* Li2CuSiP (Imm2): r2SCAN meta-GGA volume 14.7 Å³/atom
* Hf2SiAsTe2 (P-4m2): r²SCAN+rVV10 volume 22.9 Å³/atom
* CsCuF4 (P4/mbm), no spin: r²SCAN+rVV10 volume 16.1 Å³/atom
* Tl2Cu2HfS4 (C2/m): r2SCAN meta-GGA volume 21.1 Å³/atom
* Sr2ClF3 (P-3m1): r2SCAN meta-GGA volume 17.5 Å³/atom
* LiBaCl3 (Pm-3m): r²SCAN+rVV10 volume 22.5 Å³/atom
* KZnSb (P6_3/mmc): HSE06 hybrid DFT volume 31.7 Å³/atom; vs lab value: volume = 31.24 Å³/atom (diffraction)
* CsY(TeO3)2 (P-3): r²SCAN+rVV10 volume 24.1 Å³/atom
* Hg4Tl2In (R-3m): r2SCAN meta-GGA volume 28.0 Å³/atom
* HfNbB4 (P6/mmm): r2SCAN meta-GGA volume 9.5 Å³/atom
* LiZn2AlTe4 (I-4): r2SCAN meta-GGA volume 29.1 Å³/atom
* beta1-Cu3Al: r2SCAN meta-GGA volume 12.1 Å³/atom
* SrSn2As2 (R-3m): rev-vdW-DF2 volume 28.1 Å³/atom; vs lab value: volume = 27.27 Å³/atom (diffraction)
* Na6Li2Hg (I4/mmm): r2SCAN meta-GGA volume 30.4 Å³/atom
* Ca2IrH6 (Fm-3m): r2SCAN meta-GGA volume 10.5 Å³/atom
* Cs2CuSb (Cmcm): HSE06 hybrid DFT volume 41.2 Å³/atom